| formula | symmetry | system | functional | result | experiment |
|---|---|---|---|---|---|
| Ag2PtCu4Al3 | P3m1 | - | r2SCAN | theoretical density 7.856 g/cc; nearest-neighbor distance averaged over all atoms 2.461 Å; lattice constant a 4.224 Å; c lattice constant 10.20 Å; mean radius of the first coordination shell around the silver site 2.765 Å | - |
| TaCoIrAl5 | P1 | - | r2SCAN | theoretical density 8.176 g/cc; nearest-neighbor distance averaged over all atoms 2.524 Å; lattice constant a 5.332 Å; b-axis length 8.047 Å; c lattice constant 8.283 Å | - |
| MoTi5ZrN7 | R3m | - | PBEsol | theoretical density 6.406 g/cc; nearest-neighbor distance averaged over all atoms 2.119 Å; lattice constant a 3.011 Å; c lattice constant 51.97 Å; mean bond length between the Mo site and its 6 nearest neighbours 2.159 Å | - |
| In2AlP3 | I4/mmm | - | r2SCAN | theoretical density 5.015 g/cc; nearest-neighbor distance averaged over all atoms 2.609 Å; lattice constant a 3.793 Å; c lattice constant 16.09 Å; mean bond length between the P site and its 6 nearest neighbours 2.684 Å | - |
| Pd6InSn2 | C2/m | - | PBEsol | theoretical density 11.08 g/cc; nearest-neighbor distance averaged over all atoms 2.687 Å; lattice constant a 8.651 Å; b-axis length 4.703 Å; c lattice constant 7.360 Å; angle β between the conventional lattice vectors a and c 97.48 ° | - |
| CsIn2P | I41/amd | - | r2SCAN | theoretical density 3.481 g/cc; nearest-neighbor distance averaged over all atoms 2.936 Å; lattice constant a 9.851 Å; c lattice constant 7.738 Å; mean bond length between the In site and its 2 nearest neighbours 2.646 Å | - |
| Na5AgAs2 | R-3m | - | PBEsol | theoretical density 3.309 g/cc; nearest-neighbor distance averaged over all atoms 2.832 Å; lattice constant a 5.029 Å; c lattice constant 25.62 Å; mean radius of the first coordination shell around the sodium site 3.285 Å | - |
| V4Cu5O12 | C2/c | - | r2SCAN | theoretical density 5.445 g/cc; nearest-neighbor distance averaged over all atoms 1.882 Å; lattice constant a 8.236 Å; b-axis length 8.644 Å; c lattice constant 12.90 Å; angle β between the conventional lattice vectors a and c 108.6 ° | - |
| SrGa2O4 | Pnma | - | r2SCAN | theoretical density 6.242 g/cc; nearest-neighbor distance averaged over all atoms 2.071 Å; lattice constant a 9.410 Å; b-axis length 3.036 Å; c lattice constant 10.84 Å; mean bond length between the Sr site and its 8 nearest neighbours 2.539 Å | - |
| VO2 | C2/m | - | r2SCAN | theoretical density 4.484 g/cc; nearest-neighbor distance averaged over all atoms 1.871 Å; lattice constant a 13.92 Å; b-axis length 2.830 Å; c lattice constant 4.698 Å; angle β between the conventional lattice vectors a and c 95.46 ° | VO2 (P21/c): density = 4.65 g/cm³ (specific gravity) |
| tetragonal ZrOS | - | - | PBEsol | theoretical density 5.743 g/cc; nearest-neighbor distance averaged over all atoms 2.356 Å; lattice constant a 3.568 Å; c lattice constant 6.327 Å; mean bond length between the Zr site and its 4 nearest neighbours 2.175 Å | ZrOS (cubic, P213): density = 4.87 g/cm³ |
| LaYSbP | R3m | - | r2SCAN | theoretical density 5.497 g/cc; nearest-neighbor distance averaged over all atoms 2.995 Å; lattice constant a 4.314 Å; c lattice constant 21.40 Å; mean bond length between the P site and its 6 nearest neighbours 2.977 Å | - |
| TaMnCoAl | F-43m | +2.4% biaxial strain in the (110) plane | HSE06 | theoretical density 10.15 g/cc; nearest-neighbor distance averaged over all atoms 2.543 Å; shortest Al–X distance (X in the first shell) 2.540 Å; maximum distance from Al to its first-shell neighbors 2.614 Å; out-of-plane strain ε⊥ for the (110) orientation -1.295 % | - |
| CaLa2O4 | Fd-3m | - | r2SCAN | theoretical density 4.862 g/cc; nearest-neighbor distance averaged over all atoms 2.392 Å; lattice constant a 10.14 Å; mean bond length between the La site and its 6 nearest neighbours 2.438 Å | - |
| ScCl3 | Pmmn | - | HSE06+D3 | theoretical density 2.322 g/cc; nearest-neighbor distance averaged over all atoms 2.503 Å; lattice constant a 3.335 Å; b-axis length 7.000 Å; c lattice constant 9.271 Å; mean bond length between the Sc site and its 6 nearest neighbours 2.505 Å | ScCl3 (D0_5 type, R-3): density = 2.39 g/cm³ |
| La3AuGa5 | P-62m | - | r2SCAN | theoretical density 7.629 g/cc; nearest-neighbor distance averaged over all atoms 2.912 Å; lattice constant a 7.376 Å; c lattice constant 4.445 Å; mean bond length between the Au site and its 9 nearest neighbours 2.903 Å | - |
| rock-salt ZrN | Fm-3m | - | PBEsol | theoretical density 7.399 g/cc; nearest-neighbor distance averaged over all atoms 2.277 Å; lattice constant a 4.554 Å; mean bond length between the Zr site and its 6 nearest neighbours 2.277 Å | density = 7.3 g/cm³ (cubic, 293 K), a = 4.578 Å |
| LiMn3O6 | C2/m | - | r2SCAN | theoretical density 4.176 g/cc; nearest-neighbor distance averaged over all atoms 1.912 Å; lattice constant a 5.142 Å; b-axis length 8.508 Å; c lattice constant 5.192 Å; angle β between the conventional lattice vectors a and c 110.4 ° | - |
| Tl2MgFCl3 | Immm | - | HSE06 | theoretical density 5.330 g/cc; nearest-neighbor distance averaged over all atoms 2.579 Å; lattice constant a 3.924 Å; b-axis length 5.209 Å; c lattice constant 17.02 Å; mean bond length between the Mg site and its 2 nearest neighbours 1.962 Å | - |
| MnAgTl2Te4 | I-42m | - | PBEsol | theoretical density 6.582 g/cc; nearest-neighbor distance averaged over all atoms 2.714 Å; lattice constant a 6.598 Å; c lattice constant 12.54 Å; mean bond length between the Tl site and its 4 nearest neighbours 2.953 Å | - |
| Au2InGa4 | C2/m | - | PBEsol | theoretical density 9.592 g/cc; nearest-neighbor distance averaged over all atoms 2.677 Å; lattice constant a 9.141 Å; b-axis length 5.239 Å; c lattice constant 6.455 Å; angle β between the conventional lattice vectors a and c 118.1 ° | - |
| Ag6SbNbS8 | P-4m2 | - | HSE06 | theoretical density 3.715 g/cc; nearest-neighbor distance averaged over all atoms 2.418 Å; lattice constant a 8.941 Å; c lattice constant 6.254 Å; mean bond length between the Sb site and its 4 nearest neighbours 2.338 Å | - |
| HfSbTe4 | P2/m | - | r²SCAN+D3(BJ) | theoretical density 6.981 g/cc; nearest-neighbor distance averaged over all atoms 2.898 Å | - |
| RuMn2Al3 | P4/mmm | - | PBEsol | theoretical density 6.302 g/cc; nearest-neighbor distance averaged over all atoms 2.537 Å; lattice constant a 2.933 Å; c lattice constant 8.943 Å; mean bond length between the Mn site and its 14 nearest neighbours 2.728 Å | - |